Task: estimate the hybrid DFT (HSE06) result for titanium hafnium antimonide (Ti2HfSb) in P4/mmm, no. 123.
Answer: density of states within about 0.2 eV of the Fermi level 0.678 states/eV per atom and mean Fermi velocity 3.415 10⁵ m/s

Task: estimate the PBEsol+D3(BJ) result for Mg3ZnS2Te2 in Pmm2 (remark: doubtful).
Answer: hole mass (harmonic mean over directions) 0.729 m_e

Q: What does DFT (PBEsol) give for ReO3-type CaZrF6 ((001) biaxial strain, ε = +0.8%)?
A: The energy relative to the unstrained cell is 1.221 meV/atom and the mean in-plane stress, positive in tension is 1.235 GPa.

Task: estimate the DFT (PBEsol) result for ZrPtAg2 in Cmcm.
Answer: elastic Debye temperature 229.4 K

Q: What does WC give for Au2Al intermetallic in Cmc21, no. 36?
A: The density of states within about 0.2 eV of the Fermi level is 0.268 states/eV per atom.

Measurements on unstrained SiO2 (P3221) find a volume of 12.56 Å³/atom (diffraction).
Task: estimate the MACE-MPA-0 (machine-learned potential) result for β-cristobalite SiO2 in I-42d, no. 122 ((110) biaxial strain, ε = +1.5%).
Answer: volume 16 Å³/atom

Q: What does DFT (r2SCAN) give for SrHgF4 in P4/mmm (1 + 1 superlattice)?
A: The volume is 15 Å³/atom.

Task: estimate the DFT-LDA result for RhB in P63/mmc.
Answer: volume 10 Å³/atom

Q: What does HSE12s give for VNi intermetallic in P21/m, no. 11?
A: The density of states within about 0.2 eV of the Fermi level is 0.836 states/eV per atom and the mean Fermi velocity is 3.661 10⁵ m/s.

As measured, unstrained ZrGeO4 (I41/a) has a volume of 10.41 Å³/atom (diffraction).
Q: What does CHGNet 0.3.0 (machine-learned potential) give for ZrGeO4 in I41/a (+4.5% biaxial strain in the (001) plane)?
A: The volume is 11 Å³/atom.

Task: estimate the r²SCAN+SOC result for BaZn2Sn3 intermetallic in P6/mmm, no. 191.
Answer: formation energy -0.2 eV/atom

Q: What does r²SCAN+SOC give for magnesium titanium carbide (MgTi2C) in R3m, no. 160?
A: The density of states within about 0.2 eV of the Fermi level is 0.638 states/eV per atom and the mean Fermi velocity is 3.060 10⁵ m/s.

Q: What does DFT (r2SCAN) give for barium zinc indium germanide (BaZnIn2Ge) in Imm2, no. 44?
A: The volume is 26 Å³/atom.

Q: What does PET-OMAD-S (machine-learned potential) give for Ta2AlC MAX phase in P63/mmc, no. 194 ((10-10)-plane biaxial strain: +2.4%, cell clamped out of plane) (remark: without LO-TO splitting)?
A: The highest zone-center phonon frequency is 657 cm-1.

Q: What does DFT (PBEsol) give for AgCu2SbTe4 in I-42m, no. 121 ((110) biaxial strain, ε = +0.75%)?
A: The volume is 29 Å³/atom.

Q: What does DFT (PBEsol) give for Cs2PbCl4Br2 in I4/mmm, no. 139 (remark: doubtful)?
A: The hole mass (harmonic mean over directions) is 1.278 m_e.

Q: What does DFT (r2SCAN) give for Ta4GaGe in I422?
A: The calculated band gap is 0.0 eV.

Task: estimate the DFT (r2SCAN) result for V2Ir3Ga intermetallic in P4/mmm, no. 123.
Answer: volume 14 Å³/atom

Experiment gives AlN (F-43m) a smallest direct gap of 5.93 eV (film, spectroscopic ellipsometry).
Task: estimate the DFT (r2SCAN) result for AlN in P42/mnm.
Answer: calculated smallest direct gap 4.537 eV

Q: What does BEEF-vdW give for CsBa2O6At in R-3, no. 148?
A: The lowest optical phonon at the zone centre (negative if imaginary) is 64.68 cm⁻¹.

Task: estimate the PET-OMat-S+D3(BJ) (machine-learned potential) result for K2ThI5Br in Cm.
Answer: volume 46 Å³/atom

Task: estimate the optB88-vdW result for zirconium titanium selenide (ZrTiSe4) in P2/m, no. 10.
Answer: lowest optical phonon at the zone centre (negative if imaginary) -82.27 cm⁻¹

Task: estimate the PET-OMAD-S (machine-learned potential) result for MoAsP in C2/m.
Answer: volume 16 Å³/atom

Task: estimate the DFT (PBEsol) result for ZnAl2Se4 in P-42m (remark: without LO-TO splitting).
Answer: highest zone-center phonon frequency 403 cm-1

Q: What does DFT (PBEsol) give for magnesium silver tin sulfide (MgAg2SnS4) in I-4, no. 82?
A: The volume is 23 Å³/atom.

Q: What does DFT (PBEsol) give for TiCuZn intermetallic in P63/mmc, no. 194?
A: The volume is 14 Å³/atom.

Q: What does DFT (r2SCAN) give for NaHF2 in Pnnm, no. 58?
A: The static dielectric constant is 5.

Q: What does GFN1-xTB (tight binding) give for In4PAs2Sb in R3m (remark: without LO-TO splitting)?
A: The highest zone-center phonon frequency is 326 cm-1.

Q: What does PBEsol on HSE06 bands + spin-orbit coupling give for indium aluminum nitride (InAl2N3) in P-3m1, no. 164 (external pressure of 6 GPa)?
A: The electron mobility at 300 K (mean over directions) is 478.4 cm²/(V s), the electron mobility at 300 K (in the basal plane) is 453.7 cm²/(V s), the electron mobility at 300 K (along c) is 527.8 cm²/(V s), the hole mobility at 300 K (mean over directions) is 50.52 cm²/(V s), the hole mobility at 300 K (in the basal plane) is 33.66 cm²/(V s) and the hole mobility at 300 K (along c) is 84.25 cm²/(V s).

Q: What does r²SCAN+SOC give for Ir3PtGa4 intermetallic in P4/mmm, no. 123?
A: The density of states within about 0.2 eV of the Fermi level is 0.214 states/eV per atom.

Task: estimate the HISS result for PbAg2SiS3Se in P1, no. 1.
Answer: transverse speed of sound in a polycrystal 1.510 km/s and elastic Debye temperature 176.2 K

Task: estimate the HISS result for ScSbCr2O6 in R3, no. 146 (remark: not the ground state).
Answer: net magnetic moment 0.6 μB/atom